Simulation summary

At the DFT (r2SCAN) level, V_O^0 in InO14Pb3Ru4 [C2] shows a change in net spin moment caused by a single vacancy of 0.15 Bohr magnetons.
At the DFT (r2SCAN) level, the (001) surface of Hf9Pd4Au [P4/mmm] (another cut) shows a γ_surf of 1.74 J m-2.
According to DFT (r2SCAN), Ge23N32W [R-3m] has a net spin moment of 0.00 μ_B/atom.
At the r2SCAN+rVV10 level, TlInS2-III [P63/mmc] shows an atomic volume of 23.7 Å3/atom. As measured, it has a volume of 23.63 Å³/atom (diffraction).